Calculated properties

compound & space group & case & experimental value & theory & remark & result \\
\hline
Ag$_3$Al$_5$ & P4/mmm & +1% (001) biaxial strain & - & DFT (r2SCAN) & - & V/N 16.8 A^3/atom \\
GaSn$_{11}$ & Cm & -0.8% (001) biaxial strain & - & PBE+D3(BJ) & - & electronic density of states near the Fermi level (within about 0.4 eV) 0.461 states/eV per atom \\
ordered In$_{0.5}$Al$_{0.5}$P & P$\bar{4}$m2 & -1% (001) biaxial strain & In0.5Al0.5P (alloy, F-43m): smallest direct gap = 2.69 eV (film, 5 K) & GW (G₀W₀@PBE) & - & calculated band gap 2.18 eV \\
NbW & I41/amd & -3% biaxial strain in the (110) plane & - & DFT (PBE) & - & a-axis lattice constant 6.484 Å; cell length c 6.280 Å; mass density 13.95 g/cm³; mean nearest-neighbor separation 2.718 Å; smallest first-neighbour distance of niobium 2.718 Å; maximum first-shell bond length around niobium 2.838 Å \\
rock-salt SiC & Fm-3m & - & - & DFT (LDA) & - & electronic density of states near the Fermi level (within about 0.2 eV) 0.123 states/eV per atom; energy per atom referenced to the R3m structure 670.0 meV atom⁻¹ \\
ordered W$_{0.5}$Mo$_{0.5}$SSe & P$\bar{6}$m2 & -4.5% (0001) biaxial strain & - & PBE+D3(BJ) & - & lowest q = 0 optical phonon frequency ν$_{opt}$ (minus sign if imaginary) 32.44 cm-1; relative permittivity ε$_r$ (electronic contribution, averaged over directions) 13.53; isotropically averaged refractive index n(λ → ∞) 3.678 \\
layered LiCoO2 & - & - & - & DFT (PBEsol) & - & lowest q = 0 optical phonon frequency ν$_{opt}$ (minus sign if imaginary) 247.2 cm-1 \\
wurtzite-derived MgGeN$_2$ & - & - & MgGeN2 (Pna21): band gap = 4.28 eV (film, optical transmittance) & DFT (PBEsol) & - & calculated band gap 2.76 eV \\
TiSi$_2$O$_6$ & C2 & under 2.5 GPa & - & DFT (PBE) & - & V/N 13.9 A^3/atom \\
CuMnSb & I$\bar{4}$m2 & +1% uniaxial strain parallel to [110] & unstrained CuMnSb (cubic half-Heusler, F-43m): ordered moment = 3.9 μB (for Mn) & DFT (PBE) & - & electronic density of states near the Fermi level (within about 0.4 eV) 0.375 states/eV per atom; maximum atom-resolved spin moment 3.943 μB; elastic strain energy 0.215 meV atom⁻¹; uniaxial tensile stress (negative in compression) 0.474 GPa \\
In$_4$GaAlP$_6$ & Cm & - & - & PET-OMAD-S (machine-learned potential) & without LO-TO splitting & ω$_{max}$(Γ) 400 cm-1 \\
NaAg$_2$PS$_4$ & I$\bar{4}$2m & -3.6% uniaxial strain parallel to [001] & - & MACE-MPA-0 (machine-learned potential) & - & elastic strain energy 1.227 meV atom⁻¹; uniaxial tensile stress (negative in compression) -0.450 GPa \\
LaAl$_2$Ge$_2$ & P$\bar{3}$m1 & +0.75% (0001) biaxial strain & - & PBE+SOC & - & electronic density of states near the Fermi level (within about 0.2 eV) 0.363 states/eV per atom \\
Si$_2$N$_2$O & Cmc2$_1$ & - & - & PBEsol+D3(BJ) & - & average electron effective mass 0.46 mₑ \\
InAl$_3$C$_3$ & P$\bar{6}$m2 & - & - & PBE+D3+SOC & - & calculated band gap 0.00 eV \\
half-Heusler TiCoSb & F$\bar{4}$3m & -2.4% uniaxial strain parallel to [110] & - & DFT (PBEsol) & - & calculated minimum vertical band gap 1.722 eV \\
VNiF & R3m & -1.5% (0001) biaxial strain & - & TPSS & - & electronic density of states near the Fermi level (within about 0.2 eV) 0.893 states/eV per atom; average v$_F$ 2.873 10⁵ m/s \\
SnSiGe2 & P3m1 & +1.5% biaxial strain in the (0001) plane, other dimensions held & - & DFT (LDA) & - & calculated band gap 0.00 eV \\
CdCl$_2$ & P$\bar{3}$m1 & - & CdCl2 (R-3m): band gap = 6.4 eV (single crystal, near-normal-incidence reflectance) & GW (G₀W₀@PBE) & - & calculated minimum vertical band gap 5.501 eV \\
CsI & Fm$\bar{3}$m & +3% (001) biaxial strain & - & DFT (PBE) & - & elastic strain energy 6.107 meV atom⁻¹; mean biaxial stress (tension positive) 0.502 GPa \\
Sr$_2$BiTaO$_6$ & Pmm2 & - & - & DFT (r2SCAN) & doubtful & average electron effective mass 2.15 mₑ \\
TiW$_2$NbCo$_8$ & R3m & - & - & DFT (PBEsol) & - & mass density 11.44 g/cm³; mean nearest-neighbor separation 2.434 Å; a-axis lattice constant 4.642 Å; cell length c 22.86 Å; mean W-site bond distance (CN = 16) 2.746 Å \\
TiSi & Cmmm & -1.2% (100) biaxial strain & - & WC & - & electronic density of states near the Fermi level (within about 0.2 eV) 0.559 states/eV per atom \\
NaLi2Bi3S6 & C2/m & - & - & DFT (r2SCAN) & without LO-TO splitting & ω$_{max}$(Γ) 263 cm-1 \\
ordered Si$_{0.5}$Ge$_{0.5}$O$_2$ & Cmmm & - & - & GW (G₀W₀@PBEsol) & - & calculated minimum vertical band gap 5.571 eV \\
ordered CdS$_{0.375}$Te$_{0.625}$ & P3m1 & +2% uniaxial strain parallel to [0001] & - & DFT (PBEsol) & - & average transverse strain -0.620 % \\
FeCo$_2$NiB$_4$ & Pm & under 8 GPa & - & DFT (LDA) & - & magnetization M 0.00 μB per atom \\
CuPt-ordered In2AsSb & R3m & - & - & PBE+D2 & - & V/N 31.0 A^3/atom \\
MoSeTe & R3m & +2.4% (0001) biaxial strain & - & PBE+D3(BJ) & - & a-axis lattice constant 3.469 Å; cell length c 19.28 Å; mass density 7.498 g/cm³; mean nearest-neighbor separation 2.610 Å; smallest first-neighbour distance of molybdenum 2.555 Å; maximum first-shell bond length around molybdenum 2.719 Å \\
NaLaFeTaO$_6$ & F$\bar{4}$3m & under 9 GPa & - & DFT (r2SCAN) & - & electronic density of states near the Fermi level (within about 0.2 eV) 0.379 states/eV per atom; electron spin polarization in an energy window around E$_F$ -100 %; maximum atom-resolved spin moment 0.911 μB \\
ordered AlP$_{0.75}$As$_{0.25}$ & Amm2 & +2% (001) biaxial strain & - & DFT (PBE) & - & m$_h$* (harmonic average over directions) 0.299 mₑ; elastic strain energy 6.209 meV atom⁻¹; mean biaxial stress (tension positive) 2.296 GPa \\
Zr$_2$Si & I4/mcm & +1.5% (001) biaxial strain & - & DFT (PBEsol) & - & electronic density of states near the Fermi level (within about 0.2 eV) 0.498 states/eV per atom; elastic strain energy 6.782 meV atom⁻¹; mean biaxial stress (tension positive) 3.799 GPa \\